cubic ZnIn2S4: theory against experiment

Lattice constant a. In the lab it is 10.622 Å and 10.59 Å (spinel, prepared at 40 kbar and 670 K, quenched). Calculations give 10.64 Å with r2SCAN meta-GGA, 10.74 Å with GGA-PBE and 10.58 Å with GGA-PBEsol.

Density. Measurements give 4.74 g/cm³ (spinel, prepared at 40 kbar and 670 K, quenched). Calculations give 4.535 g/cm³ with GGA-PBE, 4.66 g/cm³ with HSE06 hybrid DFT, 4.744 g/cm³ with GGA-PBEsol, 4.72 g/cm³ with r2SCAN+rVV10, 4.83 g/cm³ with HSE06+D3, 4.69 g/cm³ with r2SCANh and 4.67 g/cm³ with r2SCAN meta-GGA.

Band gap. Experiment gives 2.4 eV (spinel, 80 K, photoluminescence and resonant Raman) and 2.0 eV (powder, UV-vis absorption edge). Calculations give 1.49 eV with revTPSS, 2.80 eV with DD-r2SCANH with spin-orbit coupling, 1.43 eV with PBEsol+D3, 1.11 eV with GGA-PBE, 1.87 eV with r2SCAN meta-GGA, 1.69 eV with rSCAN, 1.12 eV with LDA (VWN), 1.06 eV with DFT-LDA, 1.10 eV with revPBE, 1.36 eV with PBE+D3(BJ), 1.27 eV with GGA-PBEsol, 2.57 eV with GW (G0W0@r2SCAN), 2.59 eV with G0W0 with spin-orbit coupling and 2.39 eV with HSE06 hybrid DFT.

Volume. In the lab it is 21.21 Å³/atom (diffraction). Calculations give 21.4 Å³/atom with MS2, 22.57 Å³/atom with revPBE, 20.78 Å³/atom with HSE06+D3, 21.52 Å³/atom with r2SCAN meta-GGA, 22.18 Å³/atom with SevenNet-0 (machine-learned potential), 22.12 Å³/atom with PET-OMat-S (machine-learned potential), 20.58 Å³/atom with PBEsol+D3, 21.14 Å³/atom with GGA-PBEsol, 21.53 Å³/atom with HSE06 hybrid DFT, 20.52 Å³/atom with PBEsol+D3(BJ), 22.14 Å³/atom with GGA-PBE, 21.16 Å³/atom with PET-OMAD-S (machine-learned potential), 21.47 Å³/atom with PET-MAD-S 1.6 (machine-learned potential) and 21.26 Å³/atom with r2SCAN+rVV10.